At the PBE level, Ag6InSn (space group P4/mmm) shows a lattice constant a of 4.289 Å, a lattice constant c of 8.356 Å, a density of 9.513 g/cm³ and a mean distance to the nearest neighbour of 2.989 Å. According to SevenNet-0 (machine-learned potential), GaInAsSb (space group R3m) (+3% uniaxial strain along [0001]) has a lowest optical phonon at the zone centre (negative if imaginary) of 49.74 cm⁻¹. At the rSCAN level, BiGaPSb (space group Pmm2) shows a theoretical band gap of 0.00 eV. At the r2SCAN level, Ti5Cr2N7 (space group C2/m) (C2/m order with 33% unlike pairs) shows a net moment of 0.31 μB per atom. According to rSCAN, cotunnite (PbCl2) (space group Pnma) (+3.6% biaxial strain in the (010) plane, other dimensions held) has a hole mass (harmonic mean over directions) of 2.662 m_e. According to MACE-MPA-0+D3(BJ) (machine-learned potential), ZrSSe (space group P3m1) (same cell size and shape as SnSSe) has a shear modulus (Hill average) of 21.01 GPa, a Young's modulus (Hill average) of 50.83 GPa, an elastic constant C11 of 114.9 GPa, an elastic constant C12 of 17.93 GPa, an elastic constant C13 of 4.71 GPa and an elastic constant C33 of 31.28 GPa. At the r2SCAN level, nitratine (NaNO3) (space group R-3c) ([11-20] axis strained uniaxially by +0.5%) shows a mean transverse strain of -0.186 %. At the r2SCAN level, ZnCr2O2Se2 (space group Cm) (spins ferromagnetic) shows a theoretical band gap of 0.86 eV. According to LDA, ordered GaTe0.25Se0.75 (space group P3m1) has a lowest optical phonon at the zone centre (negative if imaginary) of 10.26 cm⁻¹. According to PBE, Sc2AlGa3N6 (space group Cm) has a theoretical band gap of 1.93 eV. At the MACE-MPA-0 (machine-learned potential) level, Li3Ca3CdPb (space group R-3m) shows a shear modulus (Hill average) of 9.56 GPa, a Young's modulus (Hill average) of 25.07 GPa, an elastic constant C11 of 40.19 GPa, an elastic constant C12 of 12.26 GPa, an elastic constant C13 of 12.33 GPa and an elastic constant C33 of 44.66 GPa. According to LDA, CdZnPBr (space group R3m) (same cell size and shape as MnZnPBr) has a density of states within about 0.2 eV of the Fermi level of 0.174 states/eV per atom and a mean Fermi velocity of 7.201 10⁵ m/s. According to PBE, ordered Hf0.5Zr0.5O2 (space group Pc) (+2% [010] uniaxial strain, lateral dimensions fixed) has a mean distance to the nearest neighbour of 2.090 Å, a shortest distance from Zr to its first shell of neighbours of 2.051 Å and a longest distance from Zr to its first shell of neighbours of 2.331 Å. At the PBE level, Ga2AlAs3 (space group Imm2) shows a theoretical smallest direct gap of 0.959 eV. At the PBE level, MgZnTi2O6 (space group R3) (+0.5% biaxial strain in the (0001) plane) shows a lattice constant a of 5.135 Å, a lattice constant c of 14.01 Å, a density of 4.383 g/cm³, a mean distance to the nearest neighbour of 1.921 Å, a shortest distance from Zn to its first shell of neighbours of 2.049 Å and a longest distance from Zn to its first shell of neighbours of 2.273 Å. According to HSE06@PBE, orthorhombic tridymite (SiO2) (space group C2221) (-1% biaxial strain in the (001) plane) has a theoretical band gap of 7.44 eV. In the lab, unstrained SiO2 (α-quartz, P3121) shows a band gap of 8.9 eV. According to LDA, argutite (GeO2) (rutile-type starting structure) has an energy of formation of -2.04 eV per atom. In experiments on it, the formation enthalpy is -580.1 kJ/mol (298.15 K). At the r2SCAN level, WTiO4 (space group Pmn21) (-1% equibiaxial strain in (001)) shows a lattice constant a of 2.827 Å, a lattice constant b of 9.454 Å, a lattice constant c of 4.837 Å, a density of 7.598 g/cm³, a mean distance to the nearest neighbour of 1.939 Å and a shortest distance from Ti to its first shell of neighbours of 1.891 Å. According to PBE+D3(BJ), B32 NaTl has a lowest optical phonon at the zone centre (negative if imaginary) of 70.14 cm⁻¹. At the SevenNet-l3i5 (machine-learned potential) level, δ3-MoN (+2.25% equibiaxial strain in (0001)) shows an energy relative to the unstrained cell of 12.68 meV/atom and a mean in-plane stress, positive in tension of 8.506 GPa. According to PET-MAD-S 1.6 (machine-learned potential), ordered ZnS0.6Te0.4 (space group R3m) has a lowest optical phonon at the zone centre (negative if imaginary) of 36.32 cm⁻¹. At the PBE level, CsW2O6 (space group Fd-3m) shows a lattice constant a of 10.43 Å, a density of 6.990 g/cm³ and a mean distance to the nearest neighbour of 2.094 Å. Measurements on CsW2O6 (Fd-3m) find a = 10.321 Å (single crystal, 250 K, synchrotron single-crystal X-ray diffraction). At the PBEsol level, NaYBi6 (space group P4/mmm) (3 GPa) shows a change in volume of -4.965 %. According to r2SCAN, SiSn (space group Fm-3m) (+1.5% biaxial strain in the (001) plane) has a lowest optical phonon at the zone centre (negative if imaginary) of 155.4 cm⁻¹.